Relaxed structures from a DFT study of Ir on Bi's site in SrBi2Ta2O9 (Cmc21)

They can include metastable forms and reference structures, such as a clean host or a free molecule. Learned potentials proposed many of the starting structures, and made any amorphous part.

A periodic cell (Bi15IrO72Sr8Ta16, charge +4), relaxed in DD-RSH-CAM with forces of up to 0.24 eV/Å left:
112
Lattice="0 0 -11.1166 0 11.1055 -5.5583 12.5713 -2.7764 0" pbc="T T T"
O 10.606 8.391 -15.472
O 1.671 8.351 -15.442
O 6.274 8.442 -15.212
O 3.91 7.355 -14.168
O 8.685 4.529 -14.101
O 0.03 6.711 -14.063
Ta 10.521 4.176 -13.985
Ta 2.04 6.967 -13.995
Sr 0.003 9.759 -14.028
Bi 5.05 4.053 -13.553
Bi 7.519 6.768 -13.492
Bi 4.959 9.441 -13.314
O 10.52 2.748 -12.696
O 1.734 2.768 -12.661
O 2.159 5.514 -12.701
O 10.914 5.54 -12.662
O 1.698 8.326 -12.664
O 10.507 8.302 -12.703
O 6.405 5.323 -12.395
O 6.213 8.087 -12.333
O 5.933 2.572 -12.199
O 3.931 9.32 -11.39
O 8.679 1.006 -11.347
O 0.032 4.454 -11.341
O 8.692 6.452 -11.329
O 0.022 9.978 -11.33
Sr 12.559 -1.433 -11.232
Ta 10.464 1.368 -11.223
O 3.933 3.656 -11.17
Ta 1.897 4.187 -11.22
Sr 12.569 4.21 -11.224
Ta 10.565 6.968 -11.248
Ta 2.078 9.733 -11.236
O 4.618 0.625 -10.982
Bi 7.766 4.558 -10.793
Ir 4.926 2.254 -10.6
Bi 5.008 7.079 -10.578
O 2.06 0.011 -9.934
O 10.93 0.041 -9.872
O 1.582 2.819 -9.912
O 10.524 2.823 -9.937
O 2.076 5.595 -9.934
O 10.928 5.61 -9.89
O 1.724 8.374 -9.894
O 10.482 8.38 -9.924
O 6.245 2.735 -9.597
O 6.393 5.651 -9.621
O 6.24 8.43 -9.535
O 3.878 1.955 -8.94
O 8.696 4.587 -8.662
O 3.929 7.298 -8.551
Ta 10.442 -1.339 -8.465
O 8.657 -1.043 -8.55
O 0.1 1.184 -8.468
Ta 2.034 1.411 -8.487
Ta 10.55 4.183 -8.473
O 0 6.747 -8.544
Sr 0.002 4.189 -8.419
Ta 2.072 6.973 -8.442
Sr 0.022 9.745 -8.445
Bi 7.611 6.579 -7.947
Bi 5.004 9.452 -7.795
Bi 7.64 1.135 -7.648
Bi 5.033 3.987 -7.593
O 2.197 -0.01 -7.17
O 10.527 2.766 -7.159
O 2.058 5.535 -7.152
O 10.888 -0.007 -7.109
O 1.826 2.772 -7.108
O 10.814 5.557 -7.094
O 1.664 8.306 -7.12
O 10.567 8.346 -7.14
O 6.348 -0.239 -6.757
O 6.299 8.08 -6.767
O 6.301 2.581 -6.676
O 6.42 5.344 -6.744
O 8.677 1.077 -5.839
O 0.018 4.381 -5.777
O 3.877 9.146 -5.822
O 0.014 9.92 -5.767
Sr 0.033 1.413 -5.703
Ta 10.566 1.398 -5.672
O 3.968 3.931 -5.749
Ta 2.076 4.175 -5.662
Sr 0.006 6.947 -5.674
O 8.647 6.878 -5.737
Ta 10.546 6.932 -5.66
Ta 2.068 9.696 -5.669
Bi 7.687 9.185 -5.466
Bi 7.514 -1.299 -5.031
Bi 7.558 4.29 -4.961
Bi 4.897 7.11 -5.046
Bi 5.038 1.473 -4.949
O 2.082 0.05 -4.385
O 10.549 2.818 -4.369
O 2.063 5.603 -4.368
O 10.89 0.046 -4.339
O 1.722 2.821 -4.336
O 10.869 5.58 -4.327
O 6.335 0.096 -3.966
O 6.225 2.953 -3.905
O 6.287 5.653 -3.922
O 8.694 -0.925 -2.951
O 0.014 1.202 -2.999
O 3.918 1.738 -3.05
Ta 10.565 -1.362 -2.89
Ta 2.083 1.401 -2.883
Sr 0.009 4.184 -2.918
Bi 7.616 0.955 -2.179
O 2.069 -0.047 -1.606
O 10.927 0.009 -1.538
O 6.511 -0.461 -1.151

A periodic cell (Bi15IrO72Sr8Ta16, charge +3, net moment 1 μB), relaxed in DD-RSH-CAM with forces of up to 0.17 eV/Å left:
112
Lattice="0 0 -11.1166 0 11.1055 -5.5583 12.5713 -2.7764 0" pbc="T T T"
Bi 7.703 9.214 -16.562
O 10.612 8.386 -15.485
O 1.671 8.347 -15.447
O 6.267 8.481 -15.219
O 3.911 7.348 -14.177
O 8.689 4.538 -14.095
O 0.03 6.704 -14.067
Ta 10.524 4.178 -13.992
Ta 2.05 6.965 -14.006
Sr 0.013 9.766 -14.029
Bi 5.04 3.984 -13.502
Bi 7.541 6.727 -13.442
Bi 4.982 9.45 -13.321
O 10.523 2.747 -12.703
O 1.712 2.768 -12.672
O 2.161 5.513 -12.705
O 10.92 5.539 -12.668
O 1.703 8.32 -12.671
O 10.5 8.298 -12.712
O 6.398 5.305 -12.37
O 6.207 8.078 -12.332
O 6.003 2.544 -12.2
O 3.93 9.323 -11.39
O 8.669 1.05 -11.328
O 0.035 4.45 -11.346
O 8.696 6.462 -11.334
Ta 10.549 6.96 -11.252
O 0.028 9.971 -11.34
Sr 12.561 -1.433 -11.233
Ta 10.468 1.372 -11.23
O 3.909 3.619 -11.225
Ta 1.912 4.185 -11.228
Sr 0.001 6.984 -11.23
Ta 2.079 9.73 -11.242
O 4.674 0.567 -10.856
Bi 7.741 4.484 -10.745
Ir 4.891 2.213 -10.581
Bi 5.04 7.088 -10.59
O 2.043 0.008 -9.925
O 10.931 0.044 -9.886
O 1.59 2.813 -9.915
O 10.535 2.823 -9.943
O 2.084 5.589 -9.936
O 10.928 5.605 -9.894
O 1.72 8.366 -9.898
O 10.505 8.374 -9.934
O 6.242 2.805 -9.573
O 6.403 5.661 -9.607
O 6.257 8.436 -9.518
O 3.877 1.973 -8.849
O 8.663 -1.055 -8.613
O 8.7 4.57 -8.641
Ta 10.45 -1.345 -8.472
O 0.076 1.187 -8.474
Ta 2.046 1.416 -8.487
Ta 10.553 4.181 -8.472
O 0.003 6.737 -8.543
O 3.927 7.311 -8.543
Sr 0.018 9.746 -8.456
Sr 0 4.182 -8.423
Ta 2.08 6.974 -8.446
Bi 7.616 6.6 -7.935
Bi 5.02 9.458 -7.786
Bi 7.612 1.175 -7.664
Bi 5.038 3.988 -7.666
O 2.185 -0.007 -7.167
O 10.521 2.761 -7.165
O 2.059 5.532 -7.154
O 10.87 -0.008 -7.114
O 1.778 2.77 -7.109
O 10.83 5.551 -7.1
O 1.66 8.306 -7.124
O 10.566 8.336 -7.149
O 6.33 -0.203 -6.783
O 6.316 8.083 -6.76
O 6.305 2.612 -6.673
O 6.426 5.353 -6.745
O 8.666 1.087 -5.848
O 3.951 3.884 -5.771
O 0.003 4.388 -5.779
O 3.87 9.148 -5.837
O 0.017 9.919 -5.778
Sr 0.021 1.404 -5.711
Ta 10.559 1.399 -5.676
Ta 2.083 4.166 -5.673
Sr 0.014 6.943 -5.679
O 8.658 6.853 -5.742
Ta 10.552 6.931 -5.667
Ta 2.075 9.699 -5.674
Bi 7.54 -1.246 -4.966
Bi 5.036 1.497 -4.974
Bi 7.548 4.307 -4.985
Bi 4.936 7.093 -5.039
O 2.088 0.041 -4.382
O 10.54 2.819 -4.372
O 2.063 5.595 -4.372
O 10.885 0.042 -4.343
O 1.705 2.816 -4.343
O 10.88 5.577 -4.332
O 6.313 0.123 -3.946
O 6.23 2.953 -3.911
O 6.308 5.678 -3.937
O 3.908 1.766 -3.055
O 8.691 -0.987 -2.997
O 0.02 1.193 -3.004
Ta 10.543 -1.363 -2.896
Ta 2.068 1.403 -2.891
Sr 0.004 4.181 -2.925
Bi 7.505 1.087 -2.086
O 2.076 -0.041 -1.602
O 10.912 0.003 -1.543
O 6.529 -0.465 -1.138

A periodic cell (Bi15IrO72Sr8Ta16, charge +2, net moment 2 μB), relaxed in DD-RSH-CAM with forces of up to 0.17 eV/Å left:
112
Lattice="0 0 -11.1166 0 11.1055 -5.5583 12.5713 -2.7764 0" pbc="T T T"
O 1.673 8.317 -15.455
O 10.536 8.343 -15.491
O 6.134 8.631 -15.149
O 8.693 4.534 -14.15
O 0.027 6.67 -14.054
O 3.887 7.361 -14.144
Ta 10.523 4.166 -14.018
Ta 2.061 6.923 -13.996
Sr 0.006 9.729 -14.033
Bi 7.502 6.754 -13.417
Bi 4.915 9.486 -13.366
Bi 5.009 3.855 -13.344
O 10.529 2.717 -12.715
O 2.203 5.457 -12.704
O 10.898 5.517 -12.677
O 1.679 8.277 -12.663
O 10.467 8.293 -12.726
O 6.376 5.302 -12.36
O 6.182 8.128 -12.35
O 6.094 2.454 -12.133
O 8.673 0.972 -11.389
O 3.894 9.306 -11.35
O 0.001 9.956 -11.353
Ta 10.472 1.352 -11.254
O 0.068 4.395 -11.331
O 8.677 6.513 -11.347
Ta 10.523 6.941 -11.262
Sr 12.549 -1.45 -11.249
O 3.892 3.367 -11.151
Ta 1.988 4.112 -11.223
Sr 12.556 4.149 -11.243
Ta 2.055 9.699 -11.245
Bi 7.382 -1.167 -10.771
Bi 7.673 4.504 -10.667
Bi 5.014 7.124 -10.611
Ir 5.062 1.983 -10.468
O 2.002 -0.012 -9.951
O 6.021 0.501 -9.957
O 10.521 2.78 -9.951
O 10.923 0.002 -9.91
O 1.584 2.775 -9.886
O 2.141 5.532 -9.944
O 10.905 5.571 -9.914
O 1.687 8.336 -9.902
O 10.497 8.352 -9.936
O 6.413 5.79 -9.573
O 6.207 8.531 -9.572
O 6.189 3.101 -9.524
O 3.898 1.775 -8.891
O 8.654 -0.961 -8.605
O 8.698 4.546 -8.594
O 0.023 6.684 -8.592
O 3.907 7.296 -8.579
Ta 10.442 -1.364 -8.488
O 0.049 1.142 -8.49
Ta 2.037 1.379 -8.495
Sr 12.565 1.382 -8.452
Ta 10.527 4.175 -8.477
Ta 2.056 6.935 -8.467
Sr -0.001 9.722 -8.468
Bi 4.949 9.472 -7.887
Bi 7.562 6.773 -7.833
Bi 7.531 1.242 -7.738
Bi 4.993 4.08 -7.707
O 2.155 -0.061 -7.186
O 10.552 2.742 -7.174
O 2.065 5.499 -7.162
O 10.472 8.292 -7.157
O 10.886 -0.035 -7.13
O 1.798 2.727 -7.119
O 10.904 5.513 -7.126
O 1.67 8.271 -7.126
O 6.314 -0.185 -6.835
O 6.338 5.425 -6.767
O 6.236 8.179 -6.762
O 6.219 2.64 -6.718
O 8.664 1.085 -5.917
O 0.009 4.354 -5.793
O 8.684 6.51 -5.782
O 12.555 7.132 -5.795
O 3.873 9.297 -5.843
Sr 0.002 1.38 -5.715
Ta 10.537 1.376 -5.704
O 3.931 3.861 -5.749
Ta 2.067 4.146 -5.672
Sr 0.008 6.91 -5.686
Ta 10.522 6.909 -5.683
Ta 2.046 9.673 -5.682
Bi 7.503 -1.213 -5.092
Bi 4.967 7.186 -5.064
Bi 4.995 1.613 -5.016
Bi 7.546 4.428 -5.007
O 2.052 0.02 -4.39
O 10.869 0.016 -4.364
O 10.538 2.789 -4.385
O 2.045 5.566 -4.368
O 1.689 2.781 -4.349
O 10.916 5.546 -4.335
O 6.363 0.227 -4.068
O 6.326 5.798 -3.983
O 6.191 2.978 -3.861
O 12.557 -1.615 -2.996
O 8.677 -0.941 -3.047
O 3.886 1.741 -3.025
Ta 10.501 -1.382 -2.912
Ta 2.043 1.374 -2.901
Sr 12.566 1.374 -2.921
Bi 7.517 1.144 -2.309
O 2.038 -0.065 -1.619
O 10.914 -0.031 -1.56
O 1.685 2.733 -1.562
O 6.368 -0.3 -1.382

A periodic cell (Bi15IrO72Sr8Ta16, charge +1, net moment 1 μB), relaxed in DD-RSH-CAM with forces of up to 0.16 eV/Å left:
112
Lattice="0 0 -11.1166 0 11.1055 -5.5583 12.5713 -2.7764 0" pbc="T T T"
O 1.67 8.311 -15.457
O 10.547 8.344 -15.493
O 6.137 8.633 -15.138
O 8.698 4.527 -14.155
O 0.033 6.672 -14.055
O 3.887 7.357 -14.146
Ta 10.528 4.164 -14.023
Ta 2.069 6.923 -13.999
Sr 0.009 9.726 -14.031
Bi 7.505 6.753 -13.407
Bi 4.937 9.515 -13.383
Bi 4.998 3.863 -13.311
O 10.539 2.719 -12.722
O 2.204 5.454 -12.704
O 10.904 5.513 -12.676
O 1.683 8.273 -12.66
O 10.477 8.286 -12.731
O 6.363 5.315 -12.355
O 6.187 8.141 -12.362
O 6.108 2.472 -12.117
O 8.7 0.99 -11.403
O 0.01 9.959 -11.355
Sr 12.558 -1.448 -11.25
Ta 10.513 1.356 -11.256
O 0.061 4.385 -11.336
O 8.683 6.524 -11.349
Ta 10.519 6.932 -11.259
O 3.896 9.312 -11.346
Ta 2.04 4.104 -11.22
Sr 12.567 4.136 -11.241
Ta 2.058 9.697 -11.244
O 3.897 3.452 -11.148
Bi 7.392 -1.063 -10.682
Bi 7.632 4.459 -10.63
Bi 5.028 7.16 -10.62
Ir 5.079 1.95 -10.473
O 1.969 -0.025 -9.952
O 10.53 2.782 -9.951
O 10.926 0.001 -9.904
O 1.596 2.773 -9.886
O 2.111 5.541 -9.941
O 10.912 5.568 -9.909
O 1.679 8.337 -9.9
O 10.505 8.353 -9.942
O 6.223 0.516 -9.752
O 6.402 5.797 -9.563
O 6.221 8.553 -9.576
O 6.245 3.073 -9.464
O 3.894 1.709 -8.936
O 8.666 -0.97 -8.603
O 8.7 4.538 -8.605
O 0.015 6.68 -8.573
O 3.901 7.3 -8.589
Ta 10.457 -1.37 -8.481
O 0.047 1.144 -8.488
Ta 2.044 1.371 -8.501
Ta 10.529 4.165 -8.47
Ta 2.063 6.932 -8.469
Sr 12.569 6.941 -8.466
Sr 0.004 4.154 -8.446
Bi 7.473 1.282 -7.859
Bi 4.976 9.494 -7.896
Bi 5.008 4.089 -7.762
Bi 7.552 6.795 -7.836
O 2.156 -0.064 -7.188
O 10.532 2.728 -7.169
O 2.079 5.501 -7.163
O 10.47 8.286 -7.166
O 10.89 -0.041 -7.122
O 1.811 2.719 -7.127
O 10.899 5.504 -7.121
O 1.668 8.268 -7.124
O 6.322 -0.164 -6.857
O 6.348 5.409 -6.787
O 6.206 8.157 -6.792
O 6.184 2.633 -6.747
O 8.676 1.029 -5.817
O 3.932 3.854 -5.758
O 0.03 4.349 -5.804
O 8.687 6.51 -5.788
O 12.552 7.131 -5.812
O 3.874 9.308 -5.828
Sr 0.011 1.382 -5.711
Ta 10.506 1.362 -5.698
Ta 2.07 4.145 -5.675
Sr 0.006 6.896 -5.685
Ta 10.52 6.913 -5.687
Ta 2.046 9.667 -5.688
Bi 7.533 -1.134 -5.12
Bi 4.981 7.205 -5.069
Bi 4.992 1.64 -5.026
Bi 7.541 4.425 -5.011
O 2.063 0.02 -4.389
O 10.913 0.011 -4.353
O 10.559 2.792 -4.386
O 2.054 5.562 -4.364
O 1.698 2.776 -4.346
O 10.922 5.551 -4.335
O 6.353 0.237 -4.059
O 6.342 5.81 -3.996
O 6.185 2.992 -3.871
O 8.691 -0.922 -3.06
O 12.568 -1.631 -2.989
O 3.891 1.748 -3.009
Ta 10.508 -1.378 -2.917
Ta 2.051 1.372 -2.898
Sr 0.009 4.154 -2.918
Bi 7.514 1.16 -2.296
O 2.049 -0.069 -1.617
O 10.926 -0.041 -1.56
O 1.688 2.728 -1.558
O 6.351 -0.264 -1.347

A periodic cell (Bi15IrO72Sr8Ta16), relaxed in DD-RSH-CAM:
112
Lattice="0 0 -11.1166 0 11.1055 -5.5583 12.5713 -2.7764 0" pbc="T T T"
O 1.667 8.315 -15.454
O 10.534 8.342 -15.498
O 6.147 8.62 -15.135
O 8.695 4.519 -14.159
O 3.886 7.341 -14.151
O 0.028 6.672 -14.061
Ta 10.526 4.164 -14.026
Ta 2.07 6.925 -14.005
Sr 0.012 9.736 -14.026
Bi 7.501 6.757 -13.408
Bi 4.964 9.547 -13.41
Bi 4.981 3.88 -13.317
O 10.535 2.72 -12.723
O 2.182 5.458 -12.707
O 10.903 5.51 -12.674
O 1.683 8.27 -12.659
O 10.482 8.279 -12.73
O 6.351 5.334 -12.354
O 6.188 8.15 -12.373
O 6.125 2.503 -12.174
O 8.691 1.016 -11.383
O 8.684 6.541 -11.351
O 0.008 9.95 -11.352
Ta 10.517 1.36 -11.253
O 0.046 4.381 -11.335
Ta 10.518 6.926 -11.255
O 3.895 9.319 -11.345
Sr 12.562 -1.441 -11.236
O 3.901 3.519 -11.2
Ta 2.054 4.107 -11.223
Sr 12.569 4.133 -11.241
Ta 2.061 9.697 -11.246
Bi 7.421 -1.035 -10.651
Bi 7.607 4.436 -10.624
Bi 5.029 7.18 -10.635
Ir 5.067 1.974 -10.479
O 10.53 2.786 -9.95
O 1.975 -0.02 -9.947
O 10.914 0.007 -9.903
O 1.611 2.775 -9.886
O 2.098 5.546 -9.942
O 10.912 5.563 -9.906
O 1.672 8.336 -9.898
O 10.528 8.347 -9.943
O 6.241 0.442 -9.668
O 6.386 5.794 -9.57
O 6.219 8.556 -9.576
O 6.283 3.057 -9.449
O 3.897 1.681 -8.842
O 8.678 -0.972 -8.596
O 8.701 4.539 -8.61
O 0.01 6.675 -8.569
O 3.893 7.302 -8.596
Ta 10.48 -1.377 -8.474
O 0.018 1.15 -8.503
Ta 2.087 1.377 -8.496
Ta 10.528 4.161 -8.466
Ta 2.062 6.935 -8.469
Sr 12.568 6.943 -8.466
Sr 0.008 4.145 -8.443
Bi 7.435 1.272 -7.935
Bi 4.998 9.509 -7.891
Bi 5.019 4.063 -7.805
Bi 7.544 6.79 -7.849
O 2.123 -0.068 -7.179
O 10.523 2.723 -7.165
O 2.075 5.501 -7.165
O 10.487 8.276 -7.17
O 10.889 -0.042 -7.111
O 1.784 2.718 -7.12
O 10.905 5.498 -7.119
O 1.663 8.269 -7.12
O 6.317 -0.157 -6.848
O 6.173 2.619 -6.763
O 6.353 5.387 -6.804
O 6.194 8.137 -6.806
O 8.682 1.008 -5.761
O 3.924 3.844 -5.772
O 0.031 4.355 -5.797
O 8.69 6.512 -5.806
O 12.556 7.136 -5.806
O 3.872 9.302 -5.824
Sr 0.017 1.376 -5.713
Ta 10.495 1.357 -5.691
Ta 2.071 4.143 -5.678
Sr 0.005 6.892 -5.682
Ta 10.517 6.915 -5.689
Ta 2.048 9.672 -5.686
Bi 7.547 -1.105 -5.112
Bi 4.992 7.201 -5.074
Bi 4.998 1.637 -5.046
Bi 7.535 4.407 -5.026
O 2.064 0.017 -4.385
O 10.561 2.796 -4.385
O 2.053 5.564 -4.368
O 10.927 0.009 -4.343
O 1.698 2.777 -4.341
O 10.921 5.555 -4.334
O 6.342 0.238 -4.045
O 6.357 5.81 -4.014
O 6.188 2.992 -3.904
O 8.697 -0.979 -3.079
O 0.009 1.142 -2.985
O 3.89 1.754 -3.011
Ta 10.508 -1.381 -2.918
Ta 2.053 1.373 -2.897
Sr 0.008 4.154 -2.915
Bi 7.478 1.218 -2.26
O 2.057 -0.07 -1.613
O 10.913 -0.045 -1.556
O 1.684 2.727 -1.554
O 6.36 -0.259 -1.331

A periodic cell (Bi15IrO72Sr8Ta16, charge -2), relaxed in DD-RSH-CAM with forces of up to 0.20 eV/Å left:
112
Lattice="0 0 -11.1166 0 11.1055 -5.5583 12.5713 -2.7764 0" pbc="T T T"
O 1.679 8.368 -15.455
O 10.508 8.367 -15.502
O 6.171 8.545 -15.127
O 12.562 3.977 -14.153
O 3.873 7.265 -14.174
O 8.67 4.538 -14.127
Ta 10.491 4.203 -14.036
Ta 2.05 6.958 -14.034
Sr 0 9.745 -14.018
Bi 5.059 9.594 -13.481
Bi 7.523 6.719 -13.419
Bi 4.99 3.936 -13.327
O 1.703 2.761 -12.659
O 10.591 2.774 -12.723
O 1.982 5.536 -12.726
O 10.892 5.549 -12.68
O 1.671 8.305 -12.669
O 10.484 8.311 -12.72
O 6.301 2.618 -12.378
O 6.322 5.38 -12.35
O 6.245 8.171 -12.358
O 8.845 0.901 -11.612
O 3.909 4.024 -11.399
O 8.671 6.563 -11.374
Ta 10.578 1.386 -11.271
Sr 12.562 4.162 -11.256
O 0.023 4.399 -11.3
O 12.539 7.173 -11.312
O 3.861 9.332 -11.277
Sr 0.03 1.374 -11.224
Ta 2.085 4.172 -11.234
Ta 10.492 6.938 -11.239
Ta 2.059 9.706 -11.238
Ir 6.099 1.321 -10.833
Bi 5.022 7.159 -10.68
Bi 7.502 -1.001 -10.575
Bi 7.517 4.312 -10.594
O 2.057 0.03 -9.905
O 10.917 0.034 -9.898
O 1.743 2.805 -9.871
O 10.468 2.805 -9.944
O 2.02 5.599 -9.93
O 10.878 5.575 -9.895
O 1.616 8.352 -9.886
O 10.494 8.371 -9.934
O 6.306 5.708 -9.59
O 6.206 8.505 -9.578
O 6.33 2.835 -9.471
O 6.142 0.084 -9.172
O 12.54 -1.608 -8.551
O 8.688 -0.977 -8.65
O 8.666 4.551 -8.598
O 3.858 7.326 -8.617
Ta 10.524 -1.366 -8.47
Sr 12.564 1.408 -8.456
O 12.534 3.921 -8.54
Ta 10.495 4.175 -8.467
Ta 2.046 6.971 -8.463
Sr 12.552 6.962 -8.464
Ta 2.097 1.414 -8.446
O 3.85 1.816 -8.213
Bi 4.947 3.77 -8.006
Bi 7.469 1.225 -7.851
Bi 7.461 6.733 -7.86
Bi 4.976 9.56 -7.867
O 10.462 2.742 -7.159
O 2.037 5.521 -7.166
O 10.531 8.308 -7.165
O 2.001 -0.047 -7.148
O 10.864 -0.015 -7.109
O 1.566 2.758 -7.101
O 10.884 5.529 -7.115
O 1.647 8.308 -7.112
O 6.212 2.609 -6.759
O 6.303 5.366 -6.788
O 6.186 8.189 -6.819
O 6.331 -0.197 -6.678
O 12.541 1.652 -5.761
O 3.841 3.731 -5.833
O 8.671 6.601 -5.841
O 3.865 9.313 -5.846
O 0.001 9.957 -5.763
Sr 12.555 -1.413 -5.686
O 8.667 0.999 -5.714
Ta 10.483 1.385 -5.677
Ta 2.04 4.146 -5.702
Sr 12.561 4.164 -5.679
Ta 10.486 6.948 -5.699
Ta 2.057 9.732 -5.677
Bi 7.518 -1.204 -5.109
Bi 4.986 1.583 -5.089
Bi 7.453 4.362 -5.144
Bi 5.017 7.162 -5.095
O 2.051 0.031 -4.375
O 10.495 2.818 -4.373
O 2.034 5.578 -4.384
O 10.919 0.028 -4.334
O 1.641 2.807 -4.33
O 10.873 5.595 -4.345
O 6.328 0.146 -4.004
O 6.221 2.929 -4.049
O 6.341 5.76 -4.03
O 3.871 1.755 -3.08
O 8.704 -0.955 -2.986
O 0.018 1.131 -3.013
Ta 10.52 -1.346 -2.903
Ta 2.046 1.406 -2.908
Sr 0.021 4.222 -2.928
Bi 7.568 1.216 -2.449
O 2.046 -0.029 -1.597
O 11.038 -0.037 -1.578
O 6.233 -0.03 -1.318

A periodic cell (Bi15IrO72Sr8Ta16, charge +4, net moment 2 μB), relaxed in DD-RSH-CAM with forces of up to 0.20 eV/Å left:
112
Lattice="0 0 -11.1166 0 11.1055 -5.5583 12.5713 -2.7764 0" pbc="T T T"
Bi 7.694 9.207 -16.565
O 10.611 8.39 -15.48
O 1.671 8.348 -15.446
O 6.27 8.461 -15.208
O 3.909 7.356 -14.167
O 8.686 4.54 -14.11
O 0.025 6.712 -14.059
Ta 10.526 4.178 -13.987
Ta 2.046 6.969 -14
Sr 0.005 9.758 -14.035
Bi 5.076 4.014 -13.537
Bi 7.53 6.754 -13.47
Bi 4.977 9.442 -13.316
O 10.508 2.747 -12.7
O 1.721 2.771 -12.67
O 2.162 5.514 -12.702
O 10.908 5.541 -12.665
O 1.698 8.327 -12.669
O 10.491 8.303 -12.712
O 6.414 5.305 -12.386
O 6.212 8.08 -12.327
O 5.948 2.518 -12.208
O 3.933 9.325 -11.383
O 8.666 1.013 -11.335
O 0.028 4.461 -11.349
O 8.692 6.463 -11.328
Ta 10.571 6.975 -11.25
O 0.017 9.98 -11.342
Sr 12.553 -1.438 -11.243
Ta 10.453 1.37 -11.225
O 3.909 3.57 -11.178
Ta 1.882 4.187 -11.231
Sr 12.566 4.216 -11.228
Ta 2.086 9.731 -11.242
O 4.752 0.556 -10.838
Bi 7.8 4.564 -10.763
Ir 4.933 2.224 -10.58
Bi 5.029 7.08 -10.582
O 2.042 0.011 -9.936
O 10.931 0.042 -9.881
O 1.569 2.817 -9.915
O 10.522 2.823 -9.942
O 2.086 5.585 -9.937
O 10.925 5.611 -9.896
O 1.72 8.37 -9.901
O 10.489 8.385 -9.931
O 6.283 2.7 -9.612
O 6.401 5.651 -9.613
O 6.255 8.426 -9.517
O 3.864 1.986 -8.947
O 8.701 4.591 -8.659
O 8.65 -1.051 -8.594
Ta 10.436 -1.341 -8.472
O 0.088 1.183 -8.461
Ta 2.017 1.411 -8.492
O 12.569 3.965 -8.546
Ta 10.553 4.183 -8.469
O 3.929 7.301 -8.547
Sr 0.02 9.745 -8.45
Sr 12.565 1.413 -8.421
Ta 2.077 6.973 -8.448
Bi 7.604 6.612 -7.932
Bi 5.006 9.454 -7.792
Bi 7.636 1.15 -7.642
Bi 5.036 4.015 -7.598
O 2.198 -0.007 -7.175
O 10.513 2.763 -7.163
O 2.058 5.535 -7.156
O 10.869 -0.006 -7.115
O 1.813 2.772 -7.113
O 10.821 5.553 -7.098
O 1.665 8.307 -7.127
O 10.553 8.343 -7.147
O 6.344 -0.222 -6.76
O 6.305 8.084 -6.757
O 6.3 2.598 -6.686
O 6.407 5.37 -6.732
O 8.668 1.077 -5.825
O 3.964 3.931 -5.757
O 0.011 4.384 -5.787
O 3.874 9.152 -5.828
O 0.013 9.917 -5.78
Sr 0.025 1.414 -5.705
Ta 10.561 1.399 -5.673
Ta 2.071 4.176 -5.669
O 8.647 6.851 -5.735
Ta 10.546 6.932 -5.664
Sr 0.011 6.95 -5.678
Ta 2.07 9.698 -5.676
Bi 7.533 -1.272 -4.992
Bi 5.04 1.478 -4.962
Bi 7.571 4.313 -4.966
Bi 4.912 7.106 -5.041
O 2.074 0.046 -4.388
O 10.548 2.819 -4.372
O 2.055 5.6 -4.369
O 10.893 0.046 -4.343
O 1.71 2.821 -4.345
O 10.874 5.579 -4.332
O 6.32 0.105 -3.95
O 6.239 2.951 -3.906
O 6.287 5.656 -3.918
O 3.909 1.751 -3.067
O 8.69 -0.933 -2.974
O 0.014 1.198 -2.997
Ta 10.552 -1.356 -2.891
Ta 2.074 1.403 -2.892
Sr 0.004 4.185 -2.925
Bi 7.563 1.005 -2.141
O 2.079 -0.041 -1.605
O 10.919 0.01 -1.541
O 6.518 -0.471 -1.147
